Computed values

## Zn$_{3}$HgS$_{4}$ (Cm, #8), pressure: 2 GPa
hybrid DFT (HSE06) results
calculated band gap: 2.33 eV

## Al$_{3}$GaAs$_{4}$ (P$\bar{4}$3m, #215), +3% biaxial strain parallel to (001)
PET-OMat-S+D3(BJ) (machine-learned potential) results
energy relative to the unstrained cell: 13.03 meV/atom
mean in-plane stress, positive in tension: 2.975 GPa

## Rh$_{2}$FeMn$_{3}$ (P4/mmm, #123)
DFT (r2SCAN) results
volume: 13.8 Å³ per atom

## Ge$_{4}$S$_{3}$Se$_{3}$Te$_{2}$ (P3m1, #156), fixed Sn$_{4}$S$_{3}$Se$_{3}$Te$_{2}$ cell
HISS results
density of states within about 0.4 eV of the Fermi level: 0.343 states/eV per atom

## HfAs (R3m, #160)
LAK results
volume: 20.2 Å³ per atom

## In4P2BiSb (P3m1)
RPA@r²SCAN results
formation energy: -0.11 eV per atom

## 10H-ZnS (P63mc), -2.4% biaxial strain in the (0001) plane, other dimensions held
DFT (PBEsol) results
static dielectric constant: 8.5
measured: unstrained ZnS (phase not stated): static permittivity = 8.3 (bulk value)

## PtCa$_{2}$O$_{4}$ (Cmmm, #65)
MACE-MPA-0 (machine-learned potential) results
remark: without LO-TO splitting
highest zone-center phonon frequency: 521 cm⁻¹

## Rh$_{3}$TiY$_{2}$ (P4/mmm, #123), fixed Sc$_{2}$TiRh$_{3}$ cell
hybrid DFT (HSE06) results
calculated band gap: 0.00 eV

## IrPtCu2Al4 (Cmm2)
DFT (r2SCAN) results
density of states within about 0.2 eV of the Fermi level: 0.261 states/eV per atom

## Fe$_{4}$LaSr$_{3}$C$_{4}$ (I4mm, #107), fixed Ca$_{3}$LaFe$_{4}$C$_{4}$ cell
hybrid DFT (HSE06) results
density of states within about 0.4 eV of the Fermi level: 0.387 states/eV per atom

## Cs$_{2}$SiCl$_{6}$ (Fm$\bar{3}$m, #225)
DFT (PBEsol) results
mean electron effective mass: 0.64 electron masses

## MoTaCN (Imm2, #44)
DFT (r2SCAN) results
formation energy: -0.73 eV per atom

## Ga$_{2}$ScLa (P4/mmm, #123)
hybrid DFT (HSE06) results
formation energy: -0.64 eV per atom

## In$_{2}$ScN$_{3}$ (Cmc2$_{1}$, #36), fixed ScGa$_{2}$N$_{3}$ cell
DD-r²SCANH results
calculated band gap: 2.80 eV

## LaGeN$_{2}$F (Cmcm, #63), -0.8% [100] uniaxial strain
DFT (PBEsol) results
volume: 15.2 Å³ per atom

## In3GaAlN5 (R3m)
DFT (PBEsol) results
remark: doubtful: the gap is so narrow that the bands may be inverted
hole mass (harmonic mean over directions): 0.118 m_e

## Hf$_{2}$N$_{2}$Te (Immm, #71)
TASK results
hole mass (harmonic mean over directions): 0.689 m_e

## NiAgHf$_{2}$ (Amm2, #38)
hybrid DFT (HSE06) results
density of states within about 0.2 eV of the Fermi level: 0.788 states/eV per atom
mean Fermi velocity: 2.840 10⁵ m/s

## Fe$_{2}$BaPAs (I4mm, #107)
DFT (PBEsol) results
volume: 18.0 Å³ per atom

## InBi2O4Br (P4/mmm)
DFT (PBEsol) results
formation energy: -1.37 eV per atom

## AlZnNi$_{3}$Ca (P2/m, #10)
r²SCAN+rVV10 results
volume: 14.6 Å³ per atom

## orthorhombic magnesium silicon nitride (Pna2$_{1}$, #33)
r²SCAN+D3(BJ) results
remark: doubtful: it includes the strain energy of another functional's geometry
formation energy: -1.43 eV per atom

## AuAgC$_{2}$N$_{2}$S$_{2}$ (Pmn2$_{1}$, #31)
DFT (PBEsol) results
remark: doubtful: the cell and its end members may not have kept one structure
energy of mixing from AgCNS and AuCNS in the Pnnm structure: 11.17 meV/atom

## Zn$_{2}$PdY$_{3}$ (P4/mmm, #123)
PBEsol+DMFT results
largest lasting moment of a d shell in the paramagnet: 0.021 μB
largest instantaneous moment of a d shell: 0.742 μB
mass enhancement of the quasiparticles: 1.001

## pyrochlore lutetium titanate, pressure: 6 GPa
hybrid DFT (HSE06) results
calculated band gap: 4.34 eV

## Al$_{2}$ZnCuAu$_{2}$Ti$_{2}$ (P$\bar{4}$m2, #115), fixed Sc$_{2}$Au$_{2}$CuZnAl$_{2}$ cell
r²SCAN+SOC results
density of states within about 0.2 eV of the Fermi level: 0.571 states/eV per atom

## Ca$_{4}$LiB$_{3}$N$_{6}$ (Im$\bar{3}$m, #229)
DFT-LDA results
static dielectric constant: 13.6

## AlGaN$_{2}$ (R$\bar{3}$m, #166)
PBEsol on HSE06 bands with spin–orbit coupling results
electron mobility at 300 K (mean over directions): 559.9 cm²/(V s)
electron mobility at 300 K (in the basal plane): 533.9 cm²/(V s)
electron mobility at 300 K (along c): 611.9 cm²/(V s)
hole mobility at 300 K (mean over directions): 43.54 cm²/(V s)
hole mobility at 300 K (in the basal plane): 41.95 cm²/(V s)
hole mobility at 300 K (along c): 46.73 cm²/(V s)
measured: Al0.5Ga0.5N (alloy, P63mc): electron mobility = 74 cm²/(V s) (film, 4.4e+18 carriers per cm³, n-type, Si-In co-doped), electron mobility = 33.6 cm²/(V s) (film, doped, 1.4e+18 carriers per cm³, 295 K, Hall mobility, van der Pauw Hall effect); Al0.5Ga0.5N (alloy, wurtzite, P63mc): hole mobility = 2.7 cm²/(V s) (film, 2.2e+17 carriers per cm³, p-type, Mg-doped, on AlN/sapphire template)

## Cu2ZrTe3 (C2/m), at 4 GPa
r²SCAN-L results
density of states within about 0.4 eV of the Fermi level: 0.119 states/eV per atom

## AgSr$_{2}$LiO$_{4}$ (P4/mmm, #123)
DFT (r2SCAN) results
volume: 13.8 Å³ per atom

## Sn2Ge3 (Imm2)
hybrid DFT (HSE06) results
volume: 27.6 Å³ per atom